Compound, Space group, System, Functional, Result, expt.
CmO₂, No. 225, "In at the Cm position (In_Cm), substituted fraction x = 1/8", DFT (PBEsol), cell length a 5.334 Å; average distance from the dopant site to its 8 nearest neighbors 2.300 Å; change in cell volume per atom -1.309 %, -
Cs₃AuO, No. 194, -, DFT (r2SCAN), cell length a 7.862 Å; c lattice constant 7.095 Å, "a = 7.83, c = 7.06 Å (diffraction)"
Hf3Te2, I4/mmm, -, r2SCAN+D3(BJ), cell length a 3.681 Å; c lattice constant 18.19 Å, "a = 3.684, c = 17.901 Å (cell quoted from ICSD entry 75936)"
BaGdCl5, C2/c, -, DFT (PBEsol), cell length a 5.445 Å; b-axis length 19.09 Å; c lattice constant 6.756 Å, -
YSc₂O₄, No. 63, "P at the O position (P_O) (next to 2 Sc and 2 Y), substituted fraction x = 1/24", DFT (r2SCAN), cell length a 3.124 Å; b-axis length 10.33 Å; c lattice constant 10.61 Å; average distance from the dopant site to its 4 nearest neighbors 2.487 Å; change in cell volume per atom 3.192 %, -
NbPdGe, No. 189, -, DFT (r2SCAN), cell length a 6.558 Å; c lattice constant 3.837 Å, -
Hf₂MoPtSi₂, No. 26, "Ge at the Si position (Ge_Si) (site 1 of 2), substituted fraction x = 1/8", DFT (r2SCAN), cell length a 3.994 Å; b-axis length 7.660 Å; c lattice constant 6.463 Å; average distance from the dopant site to its 9 nearest neighbors 2.728 Å; change in cell volume per atom 0.809 %, -
CaSc₂O₄, No. 141, "S at the O position (S_O), substituted fraction x = 1/16", hybrid DFT (HSE06), cell length a 6.479 Å; c lattice constant 9.173 Å; average distance from the dopant site to its 4 nearest neighbors 2.540 Å; change in cell volume per atom 2.732 %, -
Bi₂Se₃O₁₀, No. 15, "P at the O position (P_O) (site 4 of 5), substituted fraction x = 1/20", hybrid DFT (HSE06), cell length a 16.12 Å; b-axis length 7.938 Å; c lattice constant 8.210 Å; mean shortest interatomic distance from the doping site 2.264 Å; change in cell volume per atom 4.374 %, -
Hf7TiC8, R-3m, -, DFT (r2SCAN), cell length a 3.259 Å; c lattice constant 63.70 Å, -
Sn₆CGe₅, No. 1, -, DFT (PBEsol), cell length a 4.173 Å; b-axis length 7.314 Å; c lattice constant 11.15 Å, -
YAg₈Al₄, No. 12, "Cu at the Ag position (Cu_Ag) (12-fold site), substituted fraction x = 1/16", DFT (PBEsol), cell length a 10.51 Å; b-axis length 9.145 Å; c lattice constant 5.283 Å; average distance from the dopant site to its 12 nearest neighbors 2.819 Å; change in cell volume per atom -1.332 %, -
double perovskite Sr₂AlNbO₆, -, "Re at the Nb position (Re_Nb), substituted fraction x = 1/4", DFT (r2SCAN), cell length a 7.779 Å; average distance from the dopant site to its 6 nearest neighbors 1.973 Å; change in cell volume per atom -0.387 %, -
V₃Mo₂Ru, No. 123, -, DFT (PBEsol), cell length a 3.012 Å; c lattice constant 9.076 Å, -
PbO₂, No. 62, "Te at the Pb position (Te_Pb), substituted fraction x = 1/8", DFT (r2SCAN), cell length a 8.223 Å; b-axis length 3.579 Å; c lattice constant 5.624 Å; average distance from the dopant site to its 7 nearest neighbors 2.147 Å; change in cell volume per atom 3.333 %, -
SrAuP, No. 187, "Ag at the Sr position (Ag_Sr) (site 1 of 2), substituted fraction x = 1/12", DFT (r2SCAN), cell length a 4.309 Å; c lattice constant 12.88 Å; average distance from the dopant site to its 12 nearest neighbors 3.320 Å; change in cell volume per atom -0.569 %, -
Ca₂AlGeP, No. 11, "Hg at the Al position (Hg_Al), 25% Hg-doped", DFT (r2SCAN), cell length a 6.758 Å; b-axis length 4.201 Å; c lattice constant 8.575 Å; average distance from the dopant site to its 4 nearest neighbors 2.729 Å; change in cell volume per atom 2.164 %, -
A15 Cr₃Ge, -, "Ni at the Ge position (Ni_Ge), substituted fraction x = 1/8", DFT (r2SCAN), cell length a 4.536 Å; average distance from the dopant site to its 12 nearest neighbors 2.503 Å; change in cell volume per atom -0.706 %, -
RuCoNi₂, No. 187, -, DFT (PBEsol), cell length a 2.547 Å; c lattice constant 8.074 Å; calculated density 10.16 g/cm3; ⟨d_NN⟩ 2.474 Å; smallest interatomic separation 2.451 Å, -
ordered In₀.₁₂₅Ga₀.₆₂₅Al₀.₂₅N, No. 156, -, DFT (r2SCAN), cell length a 3.203 Å; c lattice constant 20.93 Å, -
ScNbPd₆, No. 123, -, DFT (r2SCAN), cell length a 3.946 Å; c lattice constant 7.933 Å, -
Pd3AgSe6, R3, "Br substituting for Se (site 1 of 2), 1 in 24", DFT (r2SCAN), cell length a 6.549 Å; c lattice constant 17.04 Å; average distance from the dopant site to its 4 nearest neighbors 2.716 Å; change in cell volume per atom 0.647 %, -
TiV₂NbO₈, No. 35, -, DFT (r2SCAN), cell length a 6.483 Å; b-axis length 6.545 Å; c lattice constant 5.937 Å, -
Cu₂MoCl₆, No. 146, -, r2SCAN+D3(BJ), cell length a 6.256 Å; c lattice constant 17.37 Å; calculated density 3.687 g/cm3; ⟨d_NN⟩ 2.230 Å; mean layer spacing 5.789 Å, -